DFT results

crystal	space group	case	theory	remark	result	experimental value
InBNP	P3m1	-	PBEsol	-	lattice constant a 3.340 Å; lattice constant c 5.677 Å; density 5.167 g/cm³; mean distance to the nearest neighbour 1.815 Å; shortest distance from B to its first shell of neighbours 1.534 Å; longest distance from B to its first shell of neighbours 1.534 Å	-
CaSrSi	Pnma	biaxial ε_∥ = -1%, (001) plane	r2SCAN	-	electron effective mass 0.23 m_e	-
WAlB3	Cm	-	PBEsol	-	computed band gap 0.00 eV	-
Ge5C7	P3m1	at a pressure of 4 GPa	LDA	-	density of states within about 0.4 eV of the Fermi level 0.147 states/eV per atom	-
Mo2W2S3Te5	Pm	uniaxial strain ε = -0.75% along [100]	optB88-vdW	-	hole mass (harmonic mean over directions) 2.042 m_e; energy relative to the unstrained cell 0.574 meV/atom; uniaxial stress, positive in tension -1.004 GPa	-
MoWTi2C4	C2/m	-	PET-MAD-S 1.6 (machine-learned potential)	-	bulk modulus 261 GPa	-
Ca2NI	R-3m	uniaxial strain ε = -2% along [11-20]	PBEsol	-	lattice constant a 3.754 Å; lattice constant c 21.69 Å; density 4.215 g/cm³; mean distance to the nearest neighbour 2.644 Å; shortest distance from Ca to its first shell of neighbours 2.447 Å; longest distance from Ca to its first shell of neighbours 2.496 Å	unstrained Ca2NI (R-3m): a = 3.809, c = 21.795 Å
BaSrF2Br2	R-3m	on the lattice of BaSrF2Cl2	PBEsol	-	computed smallest direct gap 3.400 eV	-
anhydrite (CaSO4)	Cmcm	ε = +1.6% along [100], all other strain components zero	r2SCAN	-	electron effective mass 0.52 m_e	-
4H-ZnS	P63mc	-1.5% biaxial strain in the (0001) plane	PBE	without LO-TO splitting	highest zone-center phonon 331 cm-1	unstrained ZnS (F-43m): highest zone-centre phonon = 276.9 cm⁻¹ (inelastic neutron scattering at room temperature)
TiHf3O8	Pmm2	-	PBE	doubtful	electron effective mass 3.57 m_e	-
FeTe	Cmcm	-	WC	doubtful: it includes the strain energy of another functional's geometry	formation energy 0.03 eV/atom	-
MoW2TaS8	Pmm2	uniaxial strain ε = -1% along [100]	r2SCAN+rVV10	-	longest distance from W to its first shell of neighbours 2.421 Å; mean transverse strain 0.184 %	-
rutile ZnF2	P42/mnm	uniaxial strain ε = -3% along [001]	GW (G0W0 from PBE)	-	computed band gap 6.96 eV	unstrained ZnF2 (P42/mnm): band gap = 7.0 eV
Al3Mo2	I4/mmm	-	PET-MAD-S 1.6 (machine-learned potential)	-	volume 15.4 Å³/atom	-
Ga4ZnHgS8	C2	-	revPBE	-	hole mass (harmonic mean over directions) 0.499 m_e	-